Formula	Symmetry	experimental value	Theory	Pressure derivative of the highest mode frequency [cm-1/GPa]	Mode Grüneisen parameter of the highest-frequency phonon	Minimum phonon Gruneisen parameter with a low-frequency cutoff of 50 cm-1	Bulk modulus [GPa]
hexagonal MnScO₃	-	-	r²SCAN+U	4.6	1.14	-0.6	186
Ca₉O₂F₁₄	P3̄, trigonal	-	DFT (r2SCAN)	6.6	1.01	0.2	81
TiRuRhGa	F-43m	-	DFT (r2SCAN)	2.2	2.10	1.92	229
SmRuSi	P4/nmm	-	DFT (r2SCAN)	3.1	0.82	0.35	91
Ba₂CuO₃	Immm, orthorhombic	-	DFT (r2SCAN)	6.1	1.22	0.87	91
Cr₄GeSe₈	F4̄3m, cubic	-	DFT (r2SCAN)	5.1	0.94	0.0	54
SrRhF6	P-1	-	DFT (r2SCAN)	3.7	0.32	0.26	51
Ca₃Cu₂O₄Br₂	I4/mmm, tetragonal	-	r²SCAN+rVV10	6.5	0.38	-0.08	36
MgBeTe₂	I4̄2d, tetragonal	-	r²SCAN+rVV10	12.6	1.34	-1.1	48
MgZrN₂	I4₁/amd, tetragonal	-	DFT (r2SCAN)	2.7	0.95	0.95	193
brownmillerite Sr2In2O5	Ima2	-	DFT (r2SCAN)	8.0	1.28	0.1	110
La₃AlO	Pm3̄m, cubic	-	r²SCAN+rVV10	9.7	1.95	0.1	73
Zn₄MnTe₄Se	I4̄, tetragonal	-	r²SCAN+rVV10	7.5	1.91	-1.0	53
huntite-type neodymium aluminum borate	-	-	DFT (r2SCAN)	5.0	0.70	-0.06	191
V₃N₂	R3̄c, rhombohedral	-	DFT (r2SCAN)	3.8	1.73	1.1	299
CaMnO3	Pnma	bulk modulus 173.4 GPa (orthorhombic perovskite, powder, synchrotron XRD in diamond anvil cell)	r²SCAN+U	7.3	1.85	0.82	194
Gd₅Ru₂O₁₂	C2/m, monoclinic	-	DFT (r2SCAN)	5.1	1.16	-0.2	161
CuPN₂	I4̄2d, tetragonal	-	DFT (r2SCAN)	4.0	0.88	0.3	221
AlTiN₂	P4/mmm, tetragonal	-	DFT (r2SCAN)	3.8	1.72	1.67	277
Ni3TeO6	R3	-	r²SCAN+U	4.2	1.12	0.67	182
La₂SnS₅	Pbam, orthorhombic	-	DFT (r2SCAN)	4.2	0.98	0.7	77
changchengite (BiIrS)	-	-	DFT (r2SCAN)	3.1	1.31	0.8	137
GaAlN₂	Pmc2₁, orthorhombic	-	DFT (r2SCAN)	4.4	1.24	-0.28	204
Mn3FeAl4	P4/mmm	-	DFT (r2SCAN)	5.7	1.78	0.7	105